First-principles data

1. Cd2 Hg1 S2 Te1 (space group #156): PBE+D3(BJ) volume 28.3 Å³ per atom
2. Pb4 S1 Se2 Te1 (space group #8): PBEsol volume 28.9 Å³ per atom
3. Br1 Mg2 P1 (space group #160): LDA volume 25.9 Å³ per atom
4. S8 V1 W3 (space group #44), +0.5% uniaxial strain along [100]: PBE+D3(BJ) volume 17.2 Å³ per atom
5. Se1 Te1 Zn2 (space group #166): PBE volume 22.0 Å³ per atom
6. Au1 H1 O2 (space group #31), at 10 GPa: MACE-MPA-0 (machine-learned potential) (remark: doubtful) volume 9.5 Å³ per atom
7. HfTi2NiSi4 (space group Pm), at 5 GPa: PBEsol volume 14.2 Å³ per atom
8. 4H-SiC: GFN1-xTB (tight binding) volume 11.3 Å³ per atom [experiment: SiC (R3m): volume = 10.33 Å³/atom (diffraction)]
9. Ag2Cu3NiSi2 (space group R3m), at 3 GPa: PBE volume 13.3 Å³ per atom
10. rutile GeO2 (space group #136), -3% uniaxial strain along [001]: PBE volume 9.6 Å³ per atom [experiment: unstrained GeO2 (P42/mnm): volume = 9.22 Å³/atom (diffraction)]
11. Mg2 O5 Zn3 (space group #44), +1.2% biaxial strain in the (010) plane: rigid-ion Morse (force field) volume 12.0 Å³ per atom
12. layered LiCoO2 (space group #166): BLYP volume 8.6 Å³ per atom [experiment: volume = 8.04 Å³/atom (298 K, diffraction)]
13. Hg2 Mg1 S2 Se1 (space group #156), at 2 GPa: LDA volume 24.3 Å³ per atom
14. Al4 Ga1 N5 (space group #44): MACE-MPA-0+D3(BJ) (machine-learned potential) volume 10.6 Å³ per atom
15. SnSiO4 (space group C2): r2SCAN volume 17.9 Å³ per atom
16. B3 Ga1 P2 Sb2 (space group #160): PBE volume 17.3 Å³ per atom
17. Mo1 N1 Ti1 (space group #156): PBEsol volume 12.0 Å³ per atom
18. C3 Ge2 Si4 Zr1 (space group #160), at 9 GPa: PBEsol (remark: doubtful: the cells may differ in a second way, such as a distortion that only some of them made, so their differences needn't come from the stated change) volume 13.1 Å³ per atom
19. Ba1 Hf2 O6 Sr1 (space group #225): MACE-MPA-0 (machine-learned potential) volume 14.5 Å³ per atom
20. MnP-type NiSi (space group #62), +1.2% biaxial strain in the (001) plane: MACE-MPA-0 (machine-learned potential) volume 12.2 Å³ per atom [experiment: unstrained NiSi (Pnma): volume = 12.15 Å³/atom (diffraction)]
21. Ga2 Se1 Te1 (space group #156), at 4 GPa: PBE+D3(BJ) volume 24.6 Å³ per atom
22. B4 Co3 La1 O12 (space group #5): PBE+U volume 10.3 Å³ per atom
23. Ga1 Li1 P2 Sr1 (space group #119), +2% uniaxial strain along [110]: WC volume 19.7 Å³ per atom
24. Mn2 Te3 Zn1 (space group #164), -1% uniaxial strain along [0001]: MACE-MPA-0 (machine-learned potential) volume 24.1 Å³ per atom
25. N1 Nb1 (space group #186): SevenNet-0 (machine-learned potential) volume 13.4 Å³ per atom [experiment: N1 Nb1 (Fm-3m): volume = 10.52 Å³/atom (diffraction)]
26. Al1 O6 Ta1 Zn2 (space group #225): PBEsol volume 10.8 Å³ per atom
27. Cd2 Cu1 Mg1 O4 (space group #156): MACE-MPA-0 (machine-learned potential) volume 14.4 Å³ per atom
28. La1 Na1 O6 Ti2 (space group #121), +1.2% biaxial strain in the (001) plane: SevenNet-0 (machine-learned potential) volume 12.0 Å³ per atom
29. Ge1 Pb2 (space group #119): PET-OMat-S (machine-learned potential) volume 36.6 Å³ per atom
30. Cu1 Na1 O1 (space group #139), +3% uniaxial strain along [100]: CHGNet 0.3.0+D3(BJ) (machine-learned potential) volume 14.8 Å³ per atom [experiment: unstrained Cu1 Na1 O1 (I4/mmm): volume = 15.27 Å³/atom (diffraction)]
31. Co7 Ge6 Ti4 (space group #229): MACE-MPA-0 (machine-learned potential) volume 13.2 Å³ per atom
32. Cd2 S1 Se1 (space group #8), Cm order with 56% unlike pairs: PBE volume 27.9 Å³ per atom